| compound | space group | system | functional | remark | result | observed |
|---|---|---|---|---|---|---|
| orthorhombic MgGeN2 | Pna21 | +1.5% uniaxial strain along [001] | GGA-PBEsol | - | elastic strain energy 1.865 meV per atom; uniaxial stress (tension positive) 3.552 GPa | - |
| tetragonal BaTiO3 | P4mm | - | SevenNet-l3i5+D3(BJ) (machine-learned potential) | - | cell volume per atom 13.1 A^3/atom | volume 12.86 Å³/atom (diffraction) |
| galena (PbS) | Fm-3m | - | GGA-PBEsol | - | cell volume per atom 25.7 A^3/atom | volume 26.06 Å³/atom (250 K, diffraction) |
| TiTaO4 | Pnc2 | in the unit cell of ScTaO4 | GGA-PBE | - | magnetic moment per atom 0.17 μ_B/atom | - |
| ordered WSe1.75Te0.25 | Cm | (100) in-plane biaxial strain of +2.4% | PET-OMat-S+D3(BJ) (machine-learned potential) | - | cell volume per atom 21.4 A^3/atom | - |
| Ba2H3NO6 | P-62m | (0001) in-plane biaxial strain of +3.6% | SevenNet-0 (machine-learned potential) | - | elastic strain energy 10.22 meV per atom; average in-plane normal stress (+ tensile, − compressive) 3.076 GPa | - |
| Hf4Ti2C3N3 | Pm | - | GGA-PBEsol | - | mean density of states in a window of roughly ±0.4 eV centred on E_F 0.270 states/eV per atom | - |
| Be12Pt | I4/mmm | +1.5% uniaxial strain parallel to [001] | GGA-PBE | - | cell volume per atom 8.5 A^3/atom | - |
| GeSb2Te4 | - | sheet | rev-vdW-DF2 | doubtful | electron affinity 4.93 eV | - |
| ordered WNbSe3.5Te0.5 | Pm | - | PBE+D3(BJ) | - | formation energy -0.64 eV/atom | - |
| La2ZnTi3O10 | I-4m2 | ε_biax = +1% in the (001) plane, all other strains zero | GGA-PBE | - | average nearest-neighbour interatomic distance 2.001 Å; minimum first-shell distance around La 2.515 Å; largest La–ligand distance in the first coordination shell 2.938 Å | - |
| AuTlSe2 | I-4m2 | - | LDA | - | mean density of states in a window of roughly ±0.2 eV centred on E_F 0.648 states/eV per atom; average electron speed at the Fermi level 4.681 10⁵ m/s | - |
| ordered Ga0.5Al0.5Sb | P3m1 | +0.75% uniaxial strain parallel to [11-20] | PBE+D3 | - | calculated electronic band gap 0.37 eV | - |
| ordered Si0.5Ge0.5O2 | I4_1md | -2% uniaxial strain parallel to [001] | r²SCAN | - | elastic strain energy 6.248 meV per atom; uniaxial stress (tension positive) -11.87 GPa | - |
| Tl3Cu5O4 | Cm | - | PBE+D3(BJ) | - | hole effective mass m_h* harmonically averaged over directions 0.521 m_0 | - |
| TiGeO4 | Cmmm | - | HSE06 | - | calculated electronic band gap 2.84 eV | - |
| moncheite (platinum ditelluride) | - | 1.5 GPa | r2SCAN+rVV10 | - | mean density of states in a window of roughly ±0.2 eV centred on E_F 0.383 states/eV per atom | - |
| Co3RhAl4 | Im-3m | - | GGA-PBE | without LO-TO splitting | ω_max(Γ) 393 cm⁻¹ | - |
| Ta2S5 | Pmm2 | - | MACE-MPA-0 (machine-learned potential) | - | formation energy -0.60 eV/atom | - |
| SrSnS3 | R3m | - | LDA | - | electron effective mass 0.25 m_0 | - |
| KScSn2O6 | Amm2 | - | GGA-PBE | - | formation energy -1.93 eV/atom | - |
| KBiZr2O6 | P4/mmm | - | MACE-MPA-0 (machine-learned potential) | - | cell volume per atom 14.6 A^3/atom | - |
| Cd2MgTe3 | I-4m2 | - | GGA-PBEsol | doubtful | ε_s 10.3 | - |
| fcc ruthenium | - | - | GGA-PBE | - | cell volume per atom 14.0 A^3/atom | Ru (P63/mmc): volume 13.55 Å³/atom (diffraction) |
| ordered Ti0.5Hf0.5SeTe | Pm | - | r2SCAN+rVV10 | doubtful | mean density of states in a window of roughly ±0.2 eV centred on E_F 0.215 states/eV per atom | - |
| SbOBr | - | sheet, on the lattice of VOBr | HSE06 | - | calculated E_g (direct) 2.221 eV | - |
| ordered AlP0.75As0.25 | Pmm2 | - | LDA | - | electron effective mass 0.30 m_0 | - |
| Fe3Co | Cmmm | - | SevenNet-l3i5 (machine-learned potential) | - | cell volume per atom 11.2 A^3/atom | - |
| ordered Mg0.2Zn0.8O | I-4m2 | (100) in-plane biaxial strain of -1.5% | GGA-PBE | - | cell volume per atom 12.1 A^3/atom | - |
| Cu2Zn3O5 | R3m | in the unit cell of Cd2Zn3O5 | LDA | - | mean density of states in a window of roughly ±0.2 eV centred on E_F 0.615 states/eV per atom; maximum local spin moment 0.002 μ_B | - |
| ordered CaSn0.5Ge0.5F4 | P4mm | 4 GPa | GW (G0W0@PBEsol) | - | calculated E_g (direct) 5.543 eV | - |
| D022 NbPd3 | I4/mmm | - | r²SCAN | - | cell parameter a 3.905 Å; cell length c 8.028 Å; mass density 11.18 g/cm^3; average nearest-neighbour interatomic distance 2.761 Å; minimum first-shell distance around Pd 2.761 Å; largest Pd–ligand distance in the first coordination shell 2.800 Å | a = 3.87, c = 7.96 Å (diffraction) |